DFT results

We ran LDA on Sn3C (space group P3m1) and found that its density of states within about 0.2 eV of the Fermi level is 0.512 states/eV per atom and its mean Fermi velocity is 6.104 10⁵ m/s. In the lab, CoPt (P4/mmm) shows an ordered moment of 1.7 μB (for Co, on a powder). We ran LDA on L11 CoPt (space group R-3m) and found that its density of states within about 0.2 eV of the Fermi level is 1.057 states/eV per atom, its mean Fermi velocity is 3.990 10⁵ m/s, its spin polarisation near the Fermi level is -62.42 % and its largest spin moment on one atom is 1.817 μB.